At the DFT-PBEsol level, NaCaC2N (space group Cm) shows a theoretical energy gap of 2.71 eV.

According to DFT-r2SCAN, RbNaSiF6 (space group P42/mmc) has a theoretical energy gap of 8.20 eV.

At the HSEsol level, chalcostibite-type CuSbSe2 shows a theoretical energy gap of 1.26 eV. As measured, it has an optical gap of 1.05 eV (orthorhombic, single crystal, solvothermally grown).

According to DFT-HSE06, Hf(AsO4)Cl (space group P-1) has a theoretical energy gap of 4.81 eV.

At the DFT-HSE06 level, CaHF (space group P4/nmm) shows a theoretical energy gap of 3.81 eV.

According to DFT-r2SCAN, LiAu3Bi3 (space group P63/m) has a theoretical energy gap of 0.00 eV.

According to GW (G₀W₀@r2SCAN), alpha-Li3N (start: r²SCAN) has a theoretical energy gap of 2.30 eV. Experimentally, it has a band gap of 2.2 eV (300 K).

At the DFT-r2SCAN level, KAl(SO4)2 (space group P-3m1) shows a theoretical energy gap of 6.56 eV.

At the DFT-r2SCAN level, CuZnO2 (space group P42/mmc) shows a theoretical energy gap of 1.12 eV.

At the DFT-HSE06 level, Rb3HgF5 (space group P63/mcm) shows a theoretical energy gap of 3.74 eV.

According to DFT-PBE, Sn2(BO3)Cl (space group P321) has a theoretical energy gap of 2.93 eV.

At the DFT-PBE level, AlHfTaO6 (space group P-31c) shows a theoretical energy gap of 3.08 eV.

According to HSEsol, La4RuBrCl3 (space group P-1) has a theoretical energy gap of 0.72 eV.

According to DFT-HSE06, TiO2-II (space group Pbcn) has a theoretical energy gap of 4.19 eV. Experiment gives TiO2 (Pbcn) a band gap of 3.18 eV (powder, nanostructure, valence-loss EELS and UV-VIS diffuse reflectance).

According to DFT-HSE06, BeBrF (space group Cmc21) has a theoretical energy gap of 6.81 eV.

According to DFT-HSE06, NaLi2NbO4 (space group Pmn21) has a theoretical energy gap of 6.53 eV.